DFT results

We ran PBEsol on LiAgSr2Te2F2 (P-4m2) and found that its lowest optical phonon frequency at Γ (imaginary shown as negative) is 56.26 cm-1.
We ran rVV10 on C4H7BrINS2 (Cc) and found that its volume is 14 Å³ per atom. Experiment gives C4H7BrINS2 (Cc) a volume of 14.56 Å³/atom (293 K, diffraction).
When Mn6C2O (P42/mnm) is calculated with r2SCAN+rVV10, the DOS within ~0.4 eV of E_F is 0.454 states/eV per atom, the spin polarisation near the Fermi level is -8.26 % and the largest single-site spin moment (m_max) is 2.947 μ_B.
When Ba2Cu2BiAs (P-6m2) is calculated with MGGAC, the DOS within ~0.4 eV of E_F is 0.176 states/eV per atom.
We ran PET-OMat-S (machine-learned potential) on Ti6IrBi (Pm-3) and found that its lowest optical phonon frequency at Γ (imaginary shown as negative) is 97.46 cm-1.
When MnRu2PtNi4 (P4/mmm) is calculated with PBEsol, the DOS within ~0.2 eV of E_F is 1.486 states/eV per atom, the spin polarisation near the Fermi level is 15.08 %, the largest single-site spin moment (m_max) is 2.559 μ_B, the magnetocrystalline anisotropy K per atom (K > 0 for an easy axis) is 0.115 meV per atom, the magnetocrystalline anisotropy energy per unit volume (positive values favor an easy axis) is 1.546 MJ/m³ and the orbital contribution to the magnetic moment of the most magnetic element is 0.037 μ_B.
When UPSe (P4/nmm) is calculated with HSE06 (remark: doubtful), the ΔH_f is -1.4 eV/atom.
When ScMnPt2 (P4/mmm) is calculated with r²SCAN, the volume is 16 Å³ per atom.
When CuAlSe2 (P42/m) is calculated with r²SCAN, the unit-cell parameter a is 5.856 Å, the lattice parameter c is 6.142 Å, the crystal density is 3.918 g cm⁻³ and the mean distance to the closest neighbouring atom is 2.308 Å. Measurements on CuAlSe2 (chalcopyrite, I-42d) find a density of 4.7 g/cm³.
When Ge3SbO4F3 (R3) is calculated with HSE06, the calculated E_gap is 3.7 eV.
We ran PBEsol on TiW (P4/mmm) and found that its DOS within ~0.4 eV of E_F is 1.466 states/eV per atom and its ΔE vs. Fd-3m order is 118.9 meV per atom.
When Mg2Sc6O (Fm-3m) is calculated with SCAN+rVV10, the DOS within ~0.2 eV of E_F is 0.955 states/eV per atom.
We ran r2SCAN+rVV10 on C4H8N2O2Se (P-1) (uniaxially strained by +3% along [010], zero transverse strain) and found that its calculated E_g (direct) is 2.730 eV.
When NaZnCoH6 (P312) is calculated with PBEsol (remark: doubtful), the lowest optical phonon frequency at Γ (imaginary shown as negative) is 71.15 cm-1.
We ran PET-OMat-S (machine-learned potential) on PbCd4Se5 (R3m) and found that its volume is 32 Å³ per atom.
When Co2Mg3 (P-3m1) is calculated with PBEsol+SOC, the DOS within ~0.2 eV of E_F is 1.272 states/eV per atom, the largest single-site spin moment (m_max) is 1.070 μ_B and the magnitude of the largest atomic orbital magnetic moment is 0.107 μ_B.
We ran PBEsol on La5Sn4 (C2/m) (remark: without LO-TO splitting) and found that its highest optical phonon frequency at Γ is 154 cm-1.
We ran r²SCAN on Pd2CuSn (P4/mmm) and found that its B_0 is 157 GPa.
We ran PBEsol on Ti4MnPd3 (P4/mmm) and found that its DOS within ~0.2 eV of E_F is 1.036 states/eV per atom, its G_Hill is 54.16 GPa, its aggregate Young's modulus Y (VRH) is 147.5 GPa, its stiffness matrix element C11 is 261.5 GPa, its stiffness matrix element C12 is 107.8 GPa and its stiffness matrix element C13 is 156.4 GPa.
When LaScH2ClI3 (P3m1) is calculated with rVV10, the directional harmonic mean hole mass ⟨1/m_h*⟩⁻¹ is 2.324 m_e.
When LiGaMn2O6 (R3) (ferromagnetic (0001) planes stacked antiferromagnetically) is calculated with WC, the magnetic moment per atom is 0.0 μ_B/atom.
We ran HSE06 on KScSiSe2S2 (P21) and found that its crystal density is 3.146 g cm⁻³, its mean distance to the closest neighbouring atom is 2.379 Å, its unit-cell parameter a is 6.305 Å, its b lattice parameter is 6.649 Å, its lattice parameter c is 8.961 Å and its cell angle beta (conventional cell) is 110.1 deg.
When Y2BiSe (Fd-3m) (on the lattice of Y2BiTe) is calculated with r²SCAN, the DOS within ~0.4 eV of E_F is 0.421 states/eV per atom.
We ran PBEsol on Cr3Fe5 (Cmmm) (ε_biax = +2% in the (001) plane, all other strains zero) (remark: doubtful) and found that its DOS within ~0.2 eV of E_F is 1.105 states/eV per atom, its spin polarisation near the Fermi level is -20.10 %, its largest single-site spin moment (m_max) is 1.178 μ_B, its energy relative to the unstrained structure is 12.89 meV per atom and its mean biaxial stress (tension positive) is 9.414 GPa.
We ran rVV10 on Kr (Im-3m) (remark: doubtful: two programs disagree under rVV10) and found that its volume is 43 Å³ per atom.
We ran r²SCAN on Hf2MnPt9 (P4/mmm) (ferromagnetic (100) planes stacked antiferromagnetically) (remark: doubtful: it includes the strain energy of another functional's geometry) and found that its total energy relative to the ferromagnetically initialized calculation is 26.22 meV per Mn atom.
When Ba3SSe2 (P-3m1) (ε_biax = +1% in the (11-20) plane) is calculated with PBEsol, the energy relative to the unstrained structure is 1.499 meV per atom and the mean biaxial stress (tension positive) is 0.765 GPa.
When SbSeCl (P63mc) is calculated with MACE-MPA-0+D3(BJ) (machine-learned potential), the volume is 29 Å³ per atom.
When ZrNiGe (Pnma) (+2% uniaxial deformation along [100]) is calculated with r²SCAN, the unit-cell parameter a is 6.691 Å, the b lattice parameter is 3.856 Å, the lattice parameter c is 7.300 Å, the crystal density is 7.849 g cm⁻³, the mean distance to the closest neighbouring atom is 2.522 Å and the distance from nickel to the closest atom in its first coordination shell is 2.401 Å. As measured, ZrNiGe (Pnma) has a = 6.553, b = 3.883, c = 7.36 Å (quoted from experiment, on the paper's own axes).
When TiSi2O6 (C222) (at p = 5 GPa) is calculated with r²SCAN, the volume is 15 Å³ per atom.
When HfPt2S6 (P-31m) is calculated with MN15-L (remark: doubtful), the electron effective mass m* is 1.02 m_e.
We ran r²SCAN on Pb2Cd2SSe3 (Cm) (at 1.5 GPa) (remark: doubtful) and found that its electron effective mass m* is 0.21 m_e.